Computed values

r2SCAN+rVV10 predicts that Cs6PtSb2 [R-3m, No. 166] has a volume of 43.7 Å3/atom. DFT-r2SCAN predicts that Rb4RuO4 [I4/m, No. 87] has a volume of 20.8 Å3/atom. r2SCAN+rVV10 predicts that Ta3WSeS7 [R3m, No. 160] has a volume of 19.5 Å3/atom. DFT-r2SCAN predicts that FeB-type YNi has a volume of 20.1 Å3/atom. Experimentally, YNi (Pnma) has a volume of 20.34 Å³/atom (diffraction).